Simulation summary

PBEsol predicts that 4H-SiC in P63mc (+2.4% uniaxial strain along [1-100], other dimensions held) (remark: without LO-TO splitting) has a top optical phonon of 893 cm-1. As measured, unstrained SiC (3C (zinc blende), F-43m) has a highest zone-centre phonon of 797.5 cm⁻¹ (292 K, FTIR reflectance). PBEsol predicts that orthorhombic TaRuIrCo in Pmmm, orthorhombic (remark: without LO-TO splitting) has a top optical phonon of 215 cm-1. LDA predicts that GaBS2 in P-6m2 (remark: without LO-TO splitting) has a top optical phonon of 975 cm-1. PBEsol predicts that trigonal La2O3 in P-3m1, trigonal (cell parameters taken from Y2O3) (remark: without LO-TO splitting) has a top optical phonon of 521 cm-1.